Computed values

Crystal	Space group	Theory	Result	experiment
Co2Al5	P63/mmc	B3LYP	a 7.652 Å; c 7.578 Å	a = 7.656, c = 7.593 Å
cubic Rh₃Nb	Pm3̄m	revPBE	a 3.907 Å	a = 3.857 Å (diffraction)
KCu3S2	C2/m	RPBE	a 14.878 Å; lattice constant b 3.981 Å; c 8.603 Å; ∠(a, c) 113.81 °	a = 14.773, b = 3.946, c = 8.182 Å (single crystal, X-ray diffraction, on the paper's own axes)
Sr2Co2O5	Ima2	rev-vdW-DF2	a 16.232 Å; lattice constant b 5.394 Å; c 5.325 Å	a = 5.47, b = 5.574, c = 15.745 Å (brownmillerite, on the paper's own axes)